{"compound": "HgPbO2", "space_group": "R-3m, no. 166", "method": "r2SCAN+rVV10", "magnetic moment [μB per atom]": 0.0}
{"compound": "Pb7TlCl15", "space_group": "R3m, no. 160", "method": "r2SCAN+rVV10", "computed band gap [eV]": 3.4}
{"compound": "W2Be5N6", "space_group": "P3m1, no. 156", "method": "DFT-PBE", "computed least direct gap [eV]": 1.36}
{"compound": "NaOH", "space_group": "P63/m, no. 176", "method": "DFT-PBE", "magnetic moment [μB per atom]": 0.0}
{"compound": "OsW3ScB5", "space_group": "Cmcm, no. 63", "method": "DFT-r2SCAN", "volume [Å³ per atom]": 10}
{"compound": "NaPO3", "space_group": "P-1, no. 2", "method": "r2SCAN0", "volume [Å³ per atom]": 12, "observed": "NaPO3 (P21/c): volume = 13.12 Å³/atom (diffraction)"}
{"compound": "BeRbB3O6", "space_group": "P-6, no. 174", "method": "r2SCAN+rVV10", "density [g/cm³]": 2.70, "cohesive energy [eV/atom]": 6.34}
{"compound": "MnBaPF", "space_group": "P4/nmm, no. 129", "method": "DFT-r2SCAN", "computed least direct gap [eV]": 1.30}
{"compound": "LaB8", "space_group": "R-3m, no. 166", "method": "DFT-PBE", "formation energy [eV per atom]": -0.1}
{"compound": "VTl2F6", "space_group": "C2/m, no. 12", "method": "r2SCAN+U", "remark": "the magnetic order is undecided", "magnetic moment [μB per atom]": 0.1}
{"compound": "Fe2CuNaTe4", "space_group": "Cm, no. 8", "method": "DFT-r2SCAN", "largest atomic moment [μB]": 3.37, "magnetisation [T]": 0.00, "lead of parallel spins over the best other order [meV per magnetic atom]": -310}
{"compound": "Fe4Co2SiAs", "space_group": "R-3m", "method": "DFT-r2SCAN", "volume [Å³ per atom]": 11}
{"compound": "UK2O4", "space_group": "I4/mmm, no. 139", "method": "DFT-PBE", "density [g/cm³]": 4.94, "energy above competing phases [meV/atom]": -64, "cohesive energy [eV/atom]": 5.58}
{"compound": "Nb3S5", "space_group": "Cm, no. 8", "method": "DFT-PBE", "magnetic moment [μB per atom]": 0.0}
{"compound": "GaPdHfLi", "space_group": "F-43m, no. 216", "method": "DFT-HSE06", "computed least direct gap [eV]": 1.82, "density [g/cm³]": 9.76}
{"compound": "Cu2Ge2Te3", "space_group": "R-3m, no. 166", "method": "DFT-HSE06", "computed band gap [eV]": 0.8}
{"compound": "Cd2BiLuO6", "space_group": "R-3, no. 148", "method": "r2SCAN+rVV10", "volume [Å³ per atom]": 13}
{"compound": "Pt2Au2S3", "space_group": "I41/amd", "method": "r2SCAN+rVV10", "formation energy [eV per atom]": -0.3}
{"compound": "LiMn6Ga2Ge4", "space_group": "P6/mmm", "system": "double counting: fixed, kelvin: 600", "method": "PBEsol+DMFT at 600 K with a fixed double counting", "magnetic ions' share of the states at the poorer edge of the gap by DMFT, taken as 0 if there is no gap or a wide band sets it [%]": 0.0}
{"compound": "ZnSc2Ge", "space_group": "Amm2, no. 38", "method": "DFT-r2SCAN", "density [g/cm³]": 4.88, "cohesive energy [eV/atom]": 4.02, "states at Fermi level [per eV per atom]": 0.603}
{"compound": "RbSc3O5", "space_group": "P-6m2", "method": "DFT-HSE06", "magnetic moment [μB per atom]": 0.0}
{"compound": "Hg3Na5", "space_group": "I4/mcm, no. 140", "method": "DFT-PBE", "volume [Å³ per atom]": 29}
{"compound": "Ti2Mn2La2O11", "space_group": "Cm, no. 8", "method": "DFT-r2SCAN", "volume [Å³ per atom]": 12}
{"compound": "K2NaInAs2", "space_group": "Ibam", "system": "temperature: 300, doping: 20", "method": "r2SCAN with spin-orbit coupling", "conductivity mass with 10²⁰ electrons per cm³ at 300 K [mₑ]": 0.25, "peak power factor with electrons at 300 K for 10 fs [μW/(cm K²)]": 1.6, "peak power factor with electrons at 300 K for 10 fs along the best axis [μW/(cm K²)]": 1.7, "conductivity mass with 10²⁰ holes per cm³ at 300 K [mₑ]": 1.32, "peak power factor with holes at 300 K for 10 fs [μW/(cm K²)]": 6.1, "peak power factor with holes at 300 K for 10 fs along the best axis [μW/(cm K²)]": 11.1}
{"compound": "Ru2TaSc", "space_group": "Fm-3m, no. 225", "method": "DFT-r2SCAN", "volume [Å³ per atom]": 16}
{"compound": "perovskite VMnO3", "space_group": "Pnma, no. 62", "method": "r2SCAN+U", "volume [Å³ per atom]": 10}
{"compound": "P8Se12", "space_group": "P-1", "method": "r2SCAN+D4", "formation energy [eV per atom]": 0.0}
{"compound": "WCa2Na3O6", "space_group": "C2/m, no. 12", "method": "r2SCAN+U", "density [g/cm³]": 4.68, "energy above competing phases [meV/atom]": 30}
{"compound": "Zr2LaF11", "space_group": "Ibam, no. 72", "method": "PBE0", "computed band gap [eV]": 9.1}
{"compound": "ZnNi2HfSb2", "space_group": "R3m, no. 160", "method": "DFT-PBE", "density [g/cm³]": 9.01, "energy above competing phases [meV/atom]": -14, "cohesive energy [eV/atom]": 4.16, "states at Fermi level [per eV per atom]": 0.21}
{"compound": "VCrLiTe3", "space_group": "R-3, no. 148", "method": "r2SCAN+rVV10", "density [g/cm³]": 5.98, "energy above competing phases [meV/atom]": 29, "cohesive energy [eV/atom]": 3.65, "states at Fermi level [per eV per atom]": 0.31}
{"compound": "Mn6Pt2N", "space_group": "P4/mmm", "method": "DFT-PBE", "largest atomic moment [μB]": 3.27, "magnetisation [T]": 0.00, "size of the spin polarisation at Fermi level [%]": 0.0, "lead of parallel spins over the best other order [meV per magnetic atom]": -292}